Computed values

When unstrained GaS (hexagonal layered, P63/mmc) is measured, the highest zone-centre phonon is 360 cm⁻¹ (300 K, Raman spectroscopy). r2SCAN+D3(BJ) predicts that β-GaS (P63/mmc) (+2.25% shear strain between [1-100] and [11-20]) (remark: without LO-TO splitting) has a highest zone-center phonon frequency of 367 cm-1.